Simulation summary

| crystal | symmetry | case | functional | remark | result | observed |
|---|---|---|---|---|---|---|
| FeGe2 | P4/mmm | no spin | DFT-r2SCAN | - | density of states within about 0.4 eV of the Fermi level 0.533 states/eV per atom; energy relative to the ferromagnetic start 135.1 meV per Fe atom | - |
| Zn₃STe₂ | P3m1 | - | MACE-MPA-0 (machine-learned potential) | - | energy of formation -0.54 eV/atom | - |
| MnCoS2 | P-4m2 | - | rev-vdW-DF2 | - | density of states within about 0.2 eV of the Fermi level 0.693 states/eV per atom; mean Fermi velocity 2.134 10⁵ m/s | - |
| BaMgLa2O5 | Immm | - | MACE-MPA-0 (machine-learned potential) | without LO-TO splitting | top optical phonon 656 cm-1 | - |
| Y₄BiS₃ | I4/mmm | - | HSEsol | - | calculated band gap 0.00 eV | - |
| RbPH | P1 | on the lattice of CsPH | BEEF-vdW | doubtful | hole mass (harmonic mean over directions) 3.139 m_e | - |
| CoNi3Au3In3 | P3m1 | - | DFT-r2SCAN | - | density 11.57 g/cm³; mean distance to the nearest neighbour 2.575 Å; lattice constant a 4.291 Å; lattice constant c 10.53 Å; mean distance from the Co site to its 11 nearest neighbours 2.711 Å | - |
| InB₅P₃As₃ | Cm | - | DFT-PBEsol | - | density of states within about 0.4 eV of the Fermi level 0.119 states/eV per atom | - |
| WFe₂Ni | P4/mmm | - | DFT-HSE06 | doubtful | net moment 0.52 μB/atom | - |
| Hf₄TaS₉Te | P3m1 | - | vdW-DF | - | calculated band gap 0.00 eV | - |
| delafossite copper gallium oxide | - | +1.5% strain applied along the [11-20] axis | DFT-HSE06 | - | calculated band gap 2.38 eV | unstrained CuGaO2 (R-3m): band gap 2.55 eV (powder, optical absorption) |
| Ca₃TiN₃ | Cmcm | - | DFT-r2SCAN | doubtful: it includes the strain energy of another functional's geometry | energy of formation -1.24 eV/atom | - |